Calculated properties

compound & symmetry & case & method & remark & result & lab value \\
\hline
Au3NbTe4 & P-43m & -3% biaxial strain in the (110) plane & TM & - & volume 28.3 Å³ per atom & - \\
Ga2AlSb3 & P31m & - & DFT (PBEsol) & doubtful & lattice thermal conductivity along the c axis at 300 K 26.31 W/(m K); mean lattice thermal conductivity at 300 K with a single isotope of each element 26.20 W/(m K) & - \\
Zr$_3$S$_4$Se$_2$ & #156 & - & HSE06+D3(BJ) & - & formation energy -1.76 eV per atom & - \\
silver(I,III) oxide & #131 & - & HSE06 hybrid DFT & - & density of states within about 0.2 eV of the Fermi level 0.256 states/eV per atom; mean Fermi velocity 6.397 10⁵ m/s & - \\
LaRhAu$_2$ & #139 & - & PET-OMat-S (machine-learned potential) & - & bulk modulus 114 GPa & - \\
Mg$_2$Cd$_2$Se$_2$TeS & #1 & - & HSE06 hybrid DFT & doubtful: it includes the strain energy of another functional's geometry & energy of mixing from MgCdSeTe and MgCdSeS in the Cc structure 12.27 meV/atom & - \\
PbCd$_2$Te$_3$ & #9 & - & DFT (PBEsol) & doubtful & volume 36.8 Å³ per atom & - \\
PbAgBi & #186 & in the CdAgBi lattice & PET-OMAD-S (machine-learned potential) & without LO-TO splitting & highest zone-center phonon frequency 149 cm⁻¹ & - \\
ZrPt$_2$Se$_3$Te$_3$ & #156 & - & rVV10 & without LO-TO splitting & highest zone-center phonon frequency 219 cm⁻¹ & - \\
ZrTaNb2N4 & P3m1 & - & HSE06 hybrid DFT & - & formation energy -1.37 eV per atom & - \\
NiPtF$_6$ & #148 & - & r2SCANh & - & theoretical band gap 3.69 eV & - \\
Sc2RuGa & P4/mmm & at 1.5 GPa & HSE06 hybrid DFT & without LO-TO splitting & highest zone-center phonon frequency 326 cm⁻¹ & - \\
YNiGa$_2$Al$_4$ & #123 & - & r2SCAN meta-GGA & - & formation energy -0.55 eV per atom & - \\
MgCd$_3$Se$_4$ & #160 & - & DFT (PBEsol) & - & volume 27.6 Å³ per atom & - \\
CoIn$_2$ & #140 & - & PET-OMat-S (machine-learned potential) & - & volume 19.1 Å³ per atom & CoIn2 (Fddd): volume 18.46 Å³/atom (diffraction) \\
AuGaSe2 & P42/m & +2% biaxial strain in the (110) plane, other dimensions held & PET-OMat-S (machine-learned potential) & without LO-TO splitting & highest zone-center phonon frequency 266 cm⁻¹ & - \\